Task: estimate the r2SCAN+U+rVV10 result for RbWOBr4 in C2/m.
Answer: rigidity modulus 18.6 GPa, E 45.4 GPa, ν 0.22, ρ_calc 5.23 g/cm3, inverse volume compressibility 17.1 GPa and universal anisotropic index 5.8

Q: What does r²SCAN give for Y₃Rh₉Sn₃Ge₂ in P6̄2m?
A: The rigidity modulus is 73.8 GPa, the E is 192 GPa, the ν is 0.30, the ρ_calc is 9.62 g/cm3, the inverse volume compressibility is 163 GPa and the universal anisotropic index is 0.04.

Q: What does r²SCAN give for Pd5SnAs in P4/mmm?
A: The rigidity modulus is 40.1 GPa, the E is 111 GPa, the ν is 0.38, the ρ_calc is 10.6 g/cm3, the inverse volume compressibility is 160 GPa and the universal anisotropic index is 0.18.

Task: estimate the r²SCAN result for Zn₂CrN₃ in Cmc2₁.
Answer: rigidity modulus 67.1 GPa, E 178 GPa, ν 0.33, ρ_calc 5.51 g/cm3, inverse volume compressibility 172 GPa and universal anisotropic index 0.08

Q: What does r²SCAN give for hexagonal C40 TiSi₂?
A: The rigidity modulus is 127 GPa, the E is 298 GPa, the ν is 0.17, the ρ_calc is 4.12 g/cm3, the inverse volume compressibility is 151 GPa and the universal anisotropic index is 0.29.
Experiment gives TiSi2 (Fddd) a shear modulus of 115 GPa, a Poisson's ratio of 0.24, a density of 4.13 g/cm³ (pycnometry) and a bulk modulus of 148.9 GPa (single crystal, Hill average of Nakamura's measured elastic constants). Experiment gives TiSi2 (orthorhombic, Fddd) a Young's modulus of 255.6 GPa.

Q: What does r2SCAN+rVV10 give for vacancy-ordered double perovskite Rb2TeCl6 in Fm-3m?
A: The rigidity modulus is 9.5 GPa, the E is 24.2 GPa, the ν is 0.27, the ρ_calc is 3.25 g/cm3, the inverse volume compressibility is 17.9 GPa and the universal anisotropic index is 0.32.
In the lab, it shows a density of 3.146 g/cm³.

Task: estimate the r²SCAN result for MnNi₆Ir₂ in P1̄.
Answer: rigidity modulus 105 GPa, E 271 GPa, ν 0.29, ρ_calc 12.4 g/cm3, inverse volume compressibility 219 GPa and universal anisotropic index 0.90

Task: estimate the r²SCAN result for MgCo6As3P in P-6m2.
Answer: rigidity modulus 85.3 GPa, E 219 GPa, ν 0.28, ρ_calc 7.76 g/cm3, inverse volume compressibility 169 GPa and universal anisotropic index 0.04

Task: estimate the r²SCAN result for Y₂MgHfO₆ in R3.
Answer: rigidity modulus 72.8 GPa, E 186 GPa, ν 0.28, ρ_calc 6.24 g/cm3, inverse volume compressibility 131 GPa and universal anisotropic index 0.31

Q: What does r²SCAN give for CaMgPt in P-62m?
A: The rigidity modulus is 32.7 GPa, the E is 84.5 GPa, the ν is 0.29, the ρ_calc is 6.66 g/cm3, the inverse volume compressibility is 68.2 GPa and the universal anisotropic index is 0.23.

Q: What does r2SCAN+U give for K2Ni(H2P2O7)2·2H2O in P-1?
A: The rigidity modulus is 14.2 GPa, the E is 35.9 GPa, the ν is 0.27, the ρ_calc is 2.47 g/cm3, the inverse volume compressibility is 24.5 GPa and the universal anisotropic index is 1.9.

Q: What does r2SCAN+U give for CrVF6 in R-3?
A: The rigidity modulus is 42.1 GPa, the E is 93.1 GPa, the ν is 0.11, the ρ_calc is 3.75 g/cm3, the inverse volume compressibility is 34.0 GPa and the universal anisotropic index is 3.2.

Q: What does r2SCAN+rVV10 give for Ca₂SnSe₃ in P3̄m1?
A: The rigidity modulus is 33.5 GPa, the E is 83.3 GPa, the ν is 0.24, the ρ_calc is 4.56 g/cm3, the inverse volume compressibility is 54.0 GPa and the universal anisotropic index is 0.90.

Q: What does r²SCAN give for W2Co3Ir3 in Pm?
A: The rigidity modulus is 152 GPa, the E is 389 GPa, the ν is 0.28, the ρ_calc is 17.6 g/cm3, the inverse volume compressibility is 294 GPa and the universal anisotropic index is 0.19.

Task: estimate the r²SCAN result for Fe₈Co₂Ge in C2/m.
Answer: rigidity modulus 75.8 GPa, E 198 GPa, ν 0.31, ρ_calc 8.17 g/cm3, inverse volume compressibility 169 GPa and universal anisotropic index 2.4

Task: estimate the r2SCAN+rVV10 result for La₃P₂Se in Immm.
Answer: rigidity modulus 46.3 GPa, E 116 GPa, ν 0.25, ρ_calc 5.56 g/cm3, inverse volume compressibility 78.3 GPa and universal anisotropic index 1.1